Computed values

We ran PBEsol on a sheet of Br2 Ni1 (-2% in-plane uniaxial strain perpendicular to the shortest lattice vector) and found that its average nearest-neighbor distance is 2.478 angstrom, its thickness d from the bottommost to the topmost atom is 2.786 angstrom, its shortest center-to-vertex distance in the Ni coordination polyhedron is 2.478 angstrom, its maximum first-shell bond length around nickel is 2.499 angstrom and its in-plane transverse strain is 0.558 %. We ran AM05 on tetragonal K1 La1 O6 Ru2 (space group P4/mmm, No. 123) (remark: doubtful) and found that its max. atomic spin moment m$_{s}$ is 0.004 Bohr magnetons. When Ga3AlN2P2 (space group Cmm2) (+1.2% biaxial strain in the (001) plane) is calculated with PBEsol+D3(BJ), the strain energy is 2.270 meV per atom and the direction-averaged in-plane stress σ$_{ip}$ (positive for tension) is 1.993 GPa. We ran HSE06 on trigonal Cd1 O2 Zn1 (space group P3m1, No. 156) and found that its calculated band gap is 1.4 eV. When monoclinic Al1 As2 Ga3 P2 (space group Pm, No. 6) ((001) biaxial strain, ε$_{∥}$ = +1.6%, ε$_{⊥}$ = 0) is calculated with LDA, the strain energy is 6.448 meV per atom and the direction-averaged in-plane stress σ$_{ip}$ (positive for tension) is 2.980 GPa. When a sheet of Bi1 Ge1 Sb1 Te4 (in-plane ε$_{xx}$ = ε$_{yy}$ = +4.8%) is calculated with PBE (remark: doubtful), the electron work function is 5.5 eV. When ZrTiMoN3 (space group P3m1) is calculated with MACE-MPA-0 (machine-learned potential), the volume is 11 Å³ per atom. When rhombohedral Co1 Cu5 Sn6 (space group R$\bar{3}$, No. 148) (-3% (0001) biaxial strain) is calculated with SevenNet-l3i5 (machine-learned potential), the strain energy is 11.93 meV per atom and the direction-averaged in-plane stress σ$_{ip}$ (positive for tension) is -3.332 GPa. When cubic Ge1 O4 Si1 (space group F$\bar{4}$3m, No. 216) is calculated with PBE, the mass density is 2.369 g/cc, the average nearest-neighbor distance is 1.636 angstrom, the unit cell dimension a is 7.730 angstrom and the average distance from the Ge site to its 4 nearest neighbors is 1.730 angstrom. We ran PBEsol on Ca2HfSnO6 (space group P4/mmm) and found that its mass density is 5.948 g/cc, its average nearest-neighbor distance is 2.181 angstrom, its unit cell dimension a is 4.053 angstrom, its cell length c is 8.046 angstrom and its average distance from the Ca site to its 12 nearest neighbors is 2.859 angstrom. When Sc4InN5 (space group C2/m) is calculated with PBE, the ΔE$_{f}$ is -1.4 eV atom⁻¹. We ran r2SCAN+D3(BJ) on trigonal Hf1 Se3 Te1 Zr1 (space group P3m1, No. 156) (+1% (0001) biaxial strain) and found that its volume is 27 Å³ per atom. We ran PBE on cubic Lu4 N3 P1 (space group Pm$\bar{3}$m, No. 221) (remark: doubtful) and found that its volume is 16 Å³ per atom. Measurements on C (Fd-3m) find a Poisson's ratio of 0.07 (diamond, indenter), a Vickers hardness of 100 GPa (diamond, nominal value), a longitudinal speed of sound of 17.5 km/s (diamond), a transverse speed of sound of 12.304 km/s (cubic, 0 K) and a Debye temperature of 2230 K (compiled low-temperature limit). When cubic diamond (C) is calculated with LDA, the Voigt-Reuss-Hill Poisson ratio ν$_{VRH}$ is 0.081, the hardness (Vickers, empirical estimate) is 82.29 GPa, the polycrystalline longitudinal sound velocity is 18.17 km/s, the shear sound speed (polycrystalline) is 12.27 km/s and the Debye temperature from elastic wave velocities is 2257 K. We ran PBEsol on orthorhombic Co2 Mn3 Ni1 Si6 (space group Cmmm, No. 65) and found that its mass density is 5.544 g/cc, its average nearest-neighbor distance is 2.356 angstrom, its unit cell dimension a is 4.853 angstrom, its b-axis length is 8.246 angstrom, its cell length c is 7.632 angstrom and its average distance from the Si site to its 6 nearest neighbors is 2.374 angstrom. When orthorhombic As2 Co1 Cr1 (space group Pmc2$_{1}$, No. 26) is calculated with SCAN, the near-Fermi-level density of states (DOS, window half-width ≈ 0.2 eV) is 0.351 states/eV per atom, the spin polarization P close to the Fermi level is -35.05 % and the max. atomic spin moment m$_{s}$ is 2.549 Bohr magnetons. When tetragonal Br2 Cs1 H1 Pb1 (space group P4/mmm, No. 123) is calculated with SevenNet-l3i5 (machine-learned potential), the volume is 34 Å³ per atom. We ran PBE+U on orthorhombic Cu3 F12 Fe1 K4 (space group Amm2, No. 38) and found that its max. atomic spin moment m$_{s}$ is 4.390 Bohr magnetons. As measured, unstrained Sb2SeTe2 (rhombohedral tetradymite, R-3m) has a = 4.178, c = 29.896 Å (300 K, hexagonal setting, powder XRD). We ran PBE+D3(BJ) on tetradymite-type Sb$_{2}$SeTe$_{2}$ (uniaxial strain ∥ [0001]: +2.4%) and found that its unit cell dimension a is 4.166 angstrom, its cell length c is 30.01 angstrom, its mass density is 6.381 g/cc, its average nearest-neighbor distance is 2.987 angstrom, its shortest center-to-vertex distance in the Se coordination polyhedron is 2.998 angstrom and its maximum first-shell bond length around selenium is 2.998 angstrom. We ran PET-OMat-S (machine-learned potential) on rhombohedral B2 C1 S1 (space group R3m, No. 160) (external pressure of 4.5 GPa) and found that its volume is 9 Å³ per atom. When orthorhombic Co1 Ni3 Si8 (space group Cmmm, No. 65) is calculated with PBEsol, the near-Fermi-level density of states (DOS, window half-width ≈ 0.4 eV) is 0.217 states/eV per atom. When tetragonal Br5 Nb1 (space group I4/m, No. 87) is calculated with r2SCAN+D3(BJ), the average electron effective mass is 1.04 mₑ. When RbKZn2F6 (space group Fm-3m) is calculated with PBE (remark: without LO-TO splitting), the highest-frequency Γ mode without LO–TO splitting is 476 cm^-1. We ran PBEsol on trigonal Ge3 Si1 Sn2 (space group P3m1, No. 156) (+1.5% (0001) biaxial strain) and found that its strain energy is 4.649 meV per atom and its direction-averaged in-plane stress σ$_{ip}$ (positive for tension) is 2.003 GPa. We ran PET-OMAD-S (machine-learned potential) on Hf2CN (space group C2) (+0.75% biaxial strain in the (001) plane) and found that its volume is 12 Å³ per atom. We ran PBE+D3(BJ) on hexagonal S1 Se1 V1 (space group P6$_{3}$mc, No. 186) (in the MoSSe lattice) and found that its near-Fermi-level density of states (DOS, window half-width ≈ 0.2 eV) is 0.419 states/eV per atom, its spin polarization P close to the Fermi level is -27.71 % and its max. atomic spin moment m$_{s}$ is 0.768 Bohr magnetons. As measured, O2 Sn1 (tetragonal, hexagonal or orthorhombic) has a density of 6.95 g/cm³. We ran r²SCAN on hexagonal O2 Sn1 (space group P6$_{2}$22, No. 180) and found that its mass density is 3.652 g/cc, its average nearest-neighbor distance is 1.928 angstrom, its unit cell dimension a is 5.998 angstrom, its cell length c is 6.599 angstrom and its average distance from the Sn site to its 4 nearest neighbors is 1.928 angstrom. When trigonal Al1 Ga4 In3 Se8 (space group P3m1, No. 156) (uniaxial strain ∥ [1$\bar{1}$00]: -1%) is calculated with MACE-MPA-0+D3(BJ) (machine-learned potential), the volume is 26 Å³ per atom. When monoclinic S7 Se1 Sn4 (space group Pm, No. 6) (uniaxial strain ∥ [100]: -1.5%) is calculated with SevenNet-l3i5+D3(BJ) (machine-learned potential), the volume is 23 Å³ per atom. As measured, MgY (Pm-3m) has a volume of 27.20 Å³/atom (diffraction). We ran r²SCAN on B2 MgY (space group Pm$\bar{3}$m, No. 221) (initially CsCl-type) and found that its volume is 28 Å³ per atom. When Rb2V2Al2O7 (space group P1) is calculated with PBE+U, the max. atomic spin moment m$_{s}$ is 1.840 Bohr magnetons. We ran PET-OMAD-S (machine-learned potential) on a sheet of Hf2 Se3 Te1 (in-plane ε$_{xx}$ = ε$_{yy}$ = +2.4%) and found that its strain energy is 8.824 meV per atom and its average in-plane stress (tensile positive) is 1.408 N/m.